Calculated properties

Crystal  Space group  Case  Method  Computed E_gap [eV]  experiment
Cu₂ScN₂I  I4̄m2  (100) slab, 4.0 Å thick layer  PBE  0.00  -
TiSnS₂Se₂  C2/m  -  optB88-vdW  0.00  -
ZrTiPd2Sn2  P-4m2  -  GLLB-SC  0.53  -
KAg2AsO4  I-42m  (100) surface, 8.8 Å film  PBEsol  0.60  -
gallium aluminum nitride (GaAl₃N₄)  P3m1  (112̄0) slab, 4.7 Å thick layer  PBEsol  1.81  Al0.75Ga0.25N (alloy, wurtzite, P63mc): band gap = 5.25 eV (film, 300 K, deep-UV photoluminescence)
CuSbPCl  P3m1  sheet, 2 layers  PBE+D3(BJ)  0.00  -
ScGe₂SbS₅  P3m1  -  HSE06  1.09  -
barium nickel tungsten oxide (Ba₂NiWO₆)  Fm3̄m  -  PBEsol0  4.78  band gap = 3.2 eV (powder, UV-visible diffuse reflectance)
zirconium oxide (ZrO₂)  Pnma  -  HSE06  5.96  ZrO2 (phase not stated): band gap = 5.8 eV
WSSe  R3m  nanosheet, 3-layer slab  PBE+D3(BJ)  0.53  WSSe (R3m): optical gap = 1.77 eV (film, 1 layer, 295 K, micro-photoluminescence peak)
vacancy-ordered double perovskite K₂PtBr₆  -  (111) slab, 12.2 Å thick layer  HSE06@PBE  2.37  -
BiSbSe₃  R3m  nanosheet, 2-layer slab  r2SCAN+D3(BJ)  0.56  -